First-principles data

With PET-OMat-S (machine-learned potential), we obtain for WMoO6 [P4mm] (remark: without LO-TO splitting) a highest zone-center phonon frequency of 964 cm⁻¹. Calculations on HgTe [I-4m2] with DFT (PBEsol) yield a density of 7.881 g/cm³, a mean distance to the nearest neighbour of 2.821 Å, a lattice constant a of 4.612 Å, a lattice constant c of 6.503 Å and a mean distance from the Hg site to its 4 nearest neighbours of 2.821 Å. Measurements on HgTe (F-43m) find a density of 8.08 g/cm³ (single crystal, 298 K). With HSE06@PBE, we obtain for SiGeAs2O [P21] a computed smallest direct gap of 1.803 eV. Calculations on LaPb3 [Pm-3m] (cell parameters taken from LaSn3) with MACE-MPA-0 (machine-learned potential) (remark: without LO-TO splitting) yield a highest zone-center phonon frequency of 136 cm⁻¹. Calculations on In3GaN4 [Pm] with CHGNet 0.3.0 (machine-learned potential) (remark: without LO-TO splitting) yield a highest zone-center phonon frequency of 507 cm⁻¹. Calculations on Pb3Hf2SnO9 [Pm] with DFT (r2SCAN) yield a formation energy of -2.45 eV per atom. With MACE-MPA-0 (machine-learned potential), we obtain for GaAlO3 [Cm] (biaxially strained by +2% in the (001) plane) an energy relative to the unstrained cell of 8.970 meV/atom and a mean in-plane stress, positive in tension of 6.852 GPa. With SevenNet-l3i5+D3(BJ) (machine-learned potential), we obtain for LaYTa2O8 [P2] (remark: without LO-TO splitting) a highest zone-center phonon frequency of 785 cm⁻¹. With MACE-MPA-0 (machine-learned potential), we obtain for rutile CuF2 [P4_2/mnm] (biaxially strained by +1.2% in the (001) plane) a volume of 11.9 Å³ per atom. When unstrained CuF2 (P21/c) is measured, the volume is 11.45 Å³/atom (diffraction). With DFT (PBEsol), we obtain for CsCl-type LiHg [Pm-3m] a volume of 17.2 Å³ per atom. Measurements on LiHg (Pm-3m) find a volume of 17.76 Å³/atom (diffraction). With DFT (PBE), we obtain for InGa2AlO6 [R3] a computed smallest direct gap of 2.536 eV. With DFT (PBEsol), we obtain for IrCu [P-6m2] a density of states within about 0.2 eV of the Fermi level of 1.205 states/eV per atom and a mean Fermi velocity of 3.083 10⁵ m/s. With PBE+D3(BJ), we obtain for Hf3Ta2Se8Te2 [P3m1] (pressurized to 1.5 GPa) a density of states within about 0.4 eV of the Fermi level of 0.387 states/eV per atom. With WC, we obtain for ZrTi2TaSi8 [Pmm2] (remark: doubtful: it includes the strain energy of another functional's geometry) a formation energy of -0.58 eV per atom. Calculations on SnGeSTe [R3m] with r2SCAN+rVV10 yield a mean electron effective mass of 0.23 electron masses. Calculations on Na2Cu2TeO6 [C2/m] with DFT (PBEsol) (remark: doubtful) yield a hole mass (harmonic mean over directions) of 4.880 m_e. With GLLB-SC, we obtain for CdHgZn6S8 [P3m1] a mean electron effective mass of 0.24 electron masses. Calculations on MgHgBi [F-43m] with SevenNet-0 (machine-learned potential) yield a formation energy of -0.06 eV per atom. Calculations on Li8PbO6 [R-3] (+1.6% uniaxial strain along [0001], other dimensions held) with WC yield a computed smallest direct gap of 2.510 eV. Calculations on MgGeN2 [R3m] (biaxially strained by -0.8% in the (0001) plane) with DFT (r2SCAN) yield an energy relative to the unstrained cell of 1.892 meV/atom and a mean in-plane stress, positive in tension of -2.957 GPa. Calculations on AlBN2 [Amm2] with rVV10 yield a lattice constant a of 6.569 Å, a lattice constant b of 2.789 Å, a lattice constant c of 15.01 Å, a density of 2.383 g/cm³ and a mean distance to the nearest neighbour of 1.564 Å. With CHGNet 0.3.0+D3(BJ) (machine-learned potential), we obtain for α-quartz SiO2 (uniaxial strain ε = +3% along [1-100]) a lowest optical phonon at the zone centre (negative if imaginary) of 101.7 cm⁻¹. With PBE+U, we obtain for Mn5NiO8 [P1] a volume of 11.4 Å³ per atom. With PET-OMat-S (machine-learned potential), we obtain for Nb8As3P5 [Cm] (biaxially strained by +1% in the (001) plane) a volume of 17.0 Å³ per atom.